DFT-PBEsol predicts that B19 TiNi (Pmma) (remark: doubtful: it relaxed to a cell whose proportions differ from the given one's by over 8%) has a cell volume per atom of 13 Å³ per atom. When TiNi (P21/m) is measured, the volume is 13.69 Å³/atom (diffraction).